DFT results

[DFT-PBE] Ni2NH (space group P-4m2) (remark: doubtful): N(E) within ~0.2 eV of EF = 0.223 states/eV per atom
[GFN1-xTB (tight binding)] ordered Ga0.5Al0.5P0.25As0.75 (space group Cm): cell volume per atom = 22 Å³/atom
[HSE06@PBE] GeSi2O6 (space group C222), -1% biaxial strain in the (001) plane: calculated Eg^dir = 6.606 eV
[DFT-PBE] BaSnO2Te (space group P4/mmm): elastic tensor component C33 = 111.6 GPa, elastic tensor component C44 = 12.63 GPa, Poisson's ratio (Voigt–Reuss–Hill average) = 0.282, isotropic aggregate VP = 4.094 km/s, transverse acoustic velocity vT in polycrystalline form = 2.255 km/s, Debye temperature derived from elastic moduli = 263.4 K
[MACE-MPA-0 (machine-learned potential)] CdHgPCl (space group Pmm2), +2.4% biaxial strain in the (010) plane, other dimensions held: E_strain = 5.243 meV per atom, mean biaxial stress (tension positive) = 1.075 GPa
[DFT-PBEsol] Sc2H3P3O9 (space group P63/m), +2.4% biaxial strain in the (0001) plane: calculated Eg^dir = 4.572 eV
[SevenNet-l3i5 (machine-learned potential)] Ga4P3N (space group Cm), +2.4% biaxial strain in the (010) plane, other dimensions held: E_strain = 11.76 meV per atom, mean biaxial stress (tension positive) = 4.054 GPa
[DFT-PBEsol] ordered Mn2Ga0.5Al0.5B2 (space group Cmmm), +1% biaxial strain in the (010) plane: calculated electronic band gap = 0.0 eV
[DFT-PBEsol] tetragonal lanthanum oxyfluoride: softest optical mode frequency at q = 0 (negative if unstable) = -47.45 1/cm, average electronic part of the relative permittivity = 3.733, directionally averaged long-wavelength refractive index = 1.932, refractive index difference ne − no = -0.097
[CHGNet 0.3.0 (machine-learned potential)] α-PbO2-type tin dioxide (space group Pbcn): cell volume per atom = 12 Å³/atom [expt.: SnO2 (P42/mnm): volume 11.91 Å³/atom (diffraction)]
[DFT-PBE] LaZn2 (space group Imma): N(E) within ~0.2 eV of EF = 0.808 states/eV per atom
[DFT-PBEsol] TiTa (space group Cmmm), +2.4% uniaxial strain along [100], other dimensions held: N(E) within ~0.2 eV of EF = 1.890 states/eV per atom, mean Fermi speed = 3.363 10⁵ m/s
[DFT-PBEsol] WMo2Pt6 (space group C2/m): ΔEf = -0.4 eV/atom
[DFT-PBE] L12 Pd3Sn (space group Pm-3m), on the lattice of Pd3Ga (remark: doubtful): N(E) within ~0.2 eV of EF = 0.212 states/eV per atom
[DFT-PBE] TiMo3C4 (space group C2/m), +1% biaxial strain in the (001) plane, other dimensions held: N(E) within ~0.2 eV of EF = 0.438 states/eV per atom
[rev-vdW-DF2] ordered ZnSnS1.5Se0.5 (space group Pm) (remark: doubtful: it includes the strain energy of another functional's geometry): ΔEf = -0.5 eV/atom
[r²SCAN+D4] ordered In0.75Al0.25N (space group Pm), +1.5% biaxial strain in the (100) plane: reciprocal of the direction-averaged inverse hole effective mass = 0.273 m_e
[DFT-PBEsol] thortveitite-type magnesium pyrophosphate, -0.8% biaxial strain in the (001) plane: average electron effective mass = 0.46 m_e
[SevenNet-0 (machine-learned potential)] HfNbO4 (space group I41/amd): cell volume per atom = 11 Å³/atom
[PET-OMat-S (machine-learned potential)] lithium niobate (space group Amm2): cell volume per atom = 13 Å³/atom [expt.: LiNbO3 (R3c): volume 10.63 Å³/atom (293 K, diffraction)]
[DFT-PBE] ZrCrN2 (space group P4/mmm), +2.25% biaxial strain in the (001) plane: net magnetization = 0.8 μ_B/atom
[PBE+D3(BJ)] TaMoS3Se (space group P3m1): ρ = 6.702 g/cm^3, mean NN distance = 2.456 Å, lattice parameter a = 3.257 Å, unit-cell parameter c = 12.19 Å, average Ta-site bond length (6 nearest neighbors) = 2.510 Å
[GFN1-xTB (tight binding)] zinc-blende indium arsenide (space group F-43m), +1% uniaxial strain along [001]: cell volume per atom = 28 Å³/atom [expt.: unstrained InAs (F-43m): volume 27.79 Å³/atom (diffraction)]
[PET-OMat-S (machine-learned potential)] ZrTi2N3 (space group C2/m), C2/m order: ΔEf = -1.7 eV/atom